{"compound": "InNb3O9", "space_group": "P2_1/m", "method": "HSE06", "computed E_gap [eV]": 4.02}
{"compound": "TiPt12In3", "space_group": "P4/mmm", "system": "(114) surface", "method": "r²SCAN", "E_surf [J m-2]": 1.63}
{"compound": "ordered CdSn0.5Si0.5P2", "space_group": "I-4", "method": "r2SCAN, without spin-orbit coupling, over all directions", "electron effective mass m* [mₑ]": 0.17}
{"compound": "TiNb3C4", "space_group": "Cmmm", "system": "isolated Br impurity", "method": "r²SCAN", "ΔH_sol(Br on C site) [eV]": 3.42, "E_sol(Br_C) at the solubility limit [eV]": 4.66, "misfit volume of substitutional bromine on the carbon sublattice [Å³]": 15.5}
{"compound": "Sc3CuSi2", "space_group": "Pnma", "system": "(001) face", "method": "r²SCAN", "workfunction [eV]": 3.74}
{"compound": "V12CuB36", "space_group": "P2/m", "system": "no spin", "method": "r²SCAN", "theoretical density [g/cm3]": 4.65, "atomisation energy per atom [eV per atom]": 6.25, "density of states at the Fermi level [per eV per atom]": 0.18}
{"compound": "Ra2TmInSe5", "space_group": "Cmc2_1", "system": "Cu interstitial (Cu_i)", "method": "r2SCAN+rVV10", "remark": "4f moments left out", "binding energy of a single interstitial Cu atom [eV]": -1.32, "relaxation volume of one Cu interstitial [Å³]": 16.1, "net spin moment change of the simulation cell after inserting one copper atom [μB]": 0.00}
{"compound": "Cu2MgSiS4", "space_group": "Pmn21", "system": "(010) surface", "method": "r²SCAN", "E_surf [J m-2]": 0.27}
{"compound": "W3GaAl3Ge2", "space_group": "C2", "system": "(010) face", "method": "r²SCAN", "E_surf [J m-2]": 1.97}
{"compound": "CaY2S4", "space_group": "Pnma", "method": "HSE06", "computed minimum vertical gap between the valence and conduction bands [eV]": 2.46}
{"compound": "LiPdSn2", "space_group": "R3m", "method": "r2SCAN+rVV10", "incompressibility [GPa]": 63}
{"compound": "Zr5RuSb3", "space_group": "P6_3/mcm", "system": "(10-10) face", "method": "r²SCAN", "workfunction [eV]": 3.93}
{"compound": "GaAl2N3", "space_group": "Cm", "system": "(010) face", "method": "r2SCAN+rVV10", "E_surf [J m-2]": 2.52}
{"compound": "Fe3Ni6Zn", "space_group": "P2_1/m", "system": "(100) face", "method": "r²SCAN", "workfunction [eV]": 4.22}
{"compound": "AgZn2BO4", "space_group": "I-42m", "method": "HSE06", "computed minimum vertical gap between the valence and conduction bands [eV]": 3.10}
{"compound": "Mn2Mo3O8", "space_group": "P63mc", "method": "r2SCAN+U", "incompressibility [GPa]": 173}
{"compound": "Cu2MgIn2S5", "space_group": "C222", "method": "r²SCAN", "heat of formation [eV per atom]": -0.83}
{"compound": "chalcopyrite CuGaSe2", "method": "r2SCANh", "V/N [Å3/atom]": 21.8, "measured": "volume 21.76 Å³/atom (293 K, diffraction)"}
{"compound": "Sc2HfSe4", "space_group": "Cmmm", "method": "r²SCAN", "V/N [Å3/atom]": 22.5}
{"compound": "MgPt3O6", "space_group": "Cmmm", "system": "(021) surface", "method": "r²SCAN", "VBM depth below vacuum [eV]": 5.97}
{"compound": "ordered Zr0.5Ti1.5As", "space_group": "I4mm", "method": "r²SCAN", "V/N [Å3/atom]": 16.9}
{"compound": "Cu2CdGeTe2Se2", "space_group": "C2", "method": "r²SCAN", "theoretical density [g/cm3]": 5.85, "energy relative to competing phases [meV atom⁻¹]": 21, "atomisation energy per atom [eV per atom]": 3.10}
{"compound": "D03 Fe3Co", "system": "isolated As impurity", "method": "r²SCAN", "solution enthalpy ΔH_sol of arsenic [eV]": -0.20, "E_sol(As) at the solubility limit [eV]": 0.02, "relaxation volume of the As solute [Å³]": 3.2}
{"compound": "CrB-type ZrAl", "method": "r²SCAN", "computed E_gap [eV]": 0.00, "measured": "band gap 0 eV (metallic, no gap)"}